Simulation summary

HSE06 gives Mg2GaGe(010) (P21/m, #11) (film thickness 4.0 Å) a theoretical lowest direct band-gap energy E_dir of 0.720 eV.

LDA predicts that VNICl3 (P-1, #2) has a theoretical lowest direct band-gap energy E_dir of 1.056 eV.

GLLB-SC gives Ga6PAs5(010) (Cm, #8) (film thickness 11.9 Å) a theoretical lowest direct band-gap energy E_dir of 2.021 eV.

HSE06 predicts that TiFe2Si (Fm-3m, #225) has a theoretical lowest direct band-gap energy E_dir of 2.105 eV. In experiments on TiFe2Si (full Heusler L2_1, Fm-3m), the band gap is 0.4 eV (film, 300 K, optical absorption).